According to r²SCAN, a (001)-oriented surface of marcasite lithium superoxide (Pnnm, #58) (LiO<sub>2</sub> termination above LiO<sub>2</sub>, from the bulk band edges) has an ionization potential of 4.71 eV.
According to HSE06 on a learned potential's paths, O vacancy migration in Sr<sub>3</sub>Sn<sub>2</sub>O<sub>7</sub> (Cmcm, #63) (ion charge: -2, path: the easiest) has a migration barrier of 0.54 eV.
At the HSE level, the (021) surface of SrNiRuO6 (C2) (ending in O over 2 O, from the bulk band edges) shows an electron affinity of 6.33 eV.
At the HSE level, a Li-for-Ga substitution next to a S-for-O substitution in beta-gallium oxide (remark: Li_Ga–S_O(+6) may not be converged; Li_Ga–S_O(+4) has rearranged away from the named sites) shows a transition level above valence band (+6/+4) of 0.48 eV and a transition level below conduction band (+6/+4) of 3.71 eV.
According to HSE, HgAs<sub>2</sub>S<sub>4</sub> (C2/m, #12) has a computed layer band gap of 2.40 eV.
At the r2SCAN+U level, a (10-11)-oriented surface of CaCo<sub>2</sub>F<sub>6</sub> (P-31m, #162) (F termination above F and Co) shows an outer atoms move out from slab middle (F) of -0.04 Å.
At the r2SCAN+rVV10 with HSE06 band edges level, S on the Se site in Ba<sub>2</sub>SeS (R-3m, #166) (at the chemical potential limit most favorable to the defect) (remark: Its formation energy is below zero at every Fermi level, so either the crystal takes up this defect in bulk, or a competing phase that would limit it isn't listed) shows a formation energy with Fermi level in mid gap of -0.16 eV.
According to r²SCAN, a (001)-oriented surface of SrPtIn<sub>6</sub> (P4/mmm, #123) (Sr termination above In) has a work function of 2.61 eV.
According to DD-RSH-CAM, a S vacancy in C<sub>15</sub>H<sub>13</sub>ClN<sub>2</sub>O<sub>2</sub>S (P-1, #2) has a transition level above valence band (+1/0) of 0.41 eV and a transition level below conduction band (+1/0) of 4.10 eV.
At the r²SCAN level, a configurationally random alloy of Co<sub>x</sub>Fe<sub>1−x</sub>B (x = 0.75) (Pnma, #62) shows a mean sizes of spin moments in atomic spheres (Fe) of 1.69 μB and a mean sizes of spin moments in atomic spheres (Co) of 0.21 μB.
According to r2SCAN with HSE06 band edges, a La-for-Ba substitution in Ba<sub>3</sub>Lu<sub>4</sub>O<sub>9</sub> (R32, #155) (Wyckoff position 3a (0, 0, 0)) (remark: The perfect crystal gains by a distortion that a defect or a carrier set off in another calculation, so it is probably unstable at 0 K, and these numbers are for the undistorted form) has a transition level above valence band (+1/0) of 4.19 eV and a transition level below conduction band (+1/0) of 0.51 eV.
At the r²SCAN level, the (100) surface of HoCu4In (No. 216) (outermost layer a half layer of Ho, subsurface 2 Cu) shows an outer atoms move out from slab middle (Ho) of -0.26 Å.
At the r2SCAN+rVV10 with HSE06 band edges level, a F-for-S substitution in Ge<sub>2</sub>P<sub>2</sub>S<sub>6</sub> (Pc, #7) (Wyckoff position 2a (0.48, 0.45, 0.28)) (remark: further charges may be stable) shows a transition level above valence band (+1/-1) of 1.29 eV and a transition level below conduction band (+1/-1) of 1.60 eV.
At the r2SCAN+rVV10 level, GdH<sub>2</sub>Br (R-3m, #166) shows a computed band gap of 1.87 eV. In the lab, GdH2Br (phase not stated) shows a band gap of 2.66 eV.
According to r²SCAN, Na<sub>6</sub>Be<sub>8</sub>O<sub>11</sub> (P-1, #2) has a volume of 10.3 Å³ per atom. When Na6Be8O11 (P-1) is measured, the volume is 10.64 Å³/atom (diffraction).
At the r2SCAN+rVV10 with HSE06 band edges level, a P-for-Se substitution in CsSnSe<sub>3</sub> (P-1, #2) (2i site, fractional coordinates 0.19, 0.62, 0.61, growth regime where this defect forms most readily) shows a formation energy with Fermi level in mid gap of 1.47 eV.
According to r2SCAN+U, a (110)-oriented surface of BaLa<sub>2</sub>Cr<sub>2</sub>TiO<sub>9</sub> (Cmmm, #65) (CrO<sub>2</sub> termination above La, from the bulk band edges) has an ionization potential of 4.98 eV.
At the r2SCAN with HSE06 band edges level, Cl on O's site in T-YTaO4 (I41/a) (remark: further charges may be stable) shows an emission width at 300 K (hole capture at charge 0) of 0.66 eV.
At the r2SCAN+rVV10 level, a (001)-oriented surface of Ba<sub>3</sub>GeO (I4/mcm, #140) (half a layer of Ba<sub>2</sub>O termination above BaGe) shows a work function of 2.35 eV.
According to RPA+ on HSE06's orbitals, migration of the Ta interstitial in zinc blende gallium phosphide (+2 charge state, unpaired electrons: 3) (remark: If the spin changes on the way, to 1 unpaired electrons, the barrier in r2SCAN could be as low as 1.89 eV; If the spin changes on the way, to 1 unpaired electrons, the barrier in HSE06 could be as low as 2.06 eV) has a migration barrier (in all three dimensions) of 2.27 eV.
At the PBE0 level, a Sc-for-Zr substitution next to a Sc-for-Zr substitution in monoclinic zirconia (P2<sub>1</sub>/c, #14) shows a binding energy (positive if they attract) (Sc_Zr(0) + Sc_Zr(0) → Sc_Zr–Sc_Zr(0)) of 1.22 eV and a binding energy (positive if they attract) (Sc_Zr(-1) + Sc_Zr(-1) → Sc_Zr–Sc_Zr(-2)) of -0.15 eV.
At the r²SCAN level, a (010)-oriented surface of Ti<sub>3</sub>Rh<sub>5</sub> (Pbam, #55) (TiRh termination above Rh and, on the other side, Rh termination above Ti) shows a mean surface energy of 2.42 J/m² and a mean tensile surface stress averaged over directions of 2.3 N/m.
According to r2SCAN+rVV10 with HSE06 band edges, H in an interstitial position in WMoS<sub>4</sub> (Cmm2, #35) has a zero phonon line (hole capture at charge 0) of 0.91 eV, a relaxation energy (hole capture at charge 0) of 0.40 eV, a mean phonon energy (hole capture at charge 0) of 54 meV, a lower bound on the Huang Rhys factor (hole capture at charge 0) of 7.4, a classical barrier to nonradiative capture (hole capture at charge 0) of 0.16 eV and an emission peak if radiative (hole capture at charge 0) of 0.50 eV.
At the r2SCAN with HSE06 band edges level, V on Sc's site in CuScS2 (P3m1) (in the growth that favours it most) shows a formation energy with Fermi level at valence band top (charge +2) of 0.79 eV, a formation energy with Fermi level at valence band top (charge 0) of 0.73 eV and a formation energy with Fermi level at valence band top (charge -1) of 1.60 eV.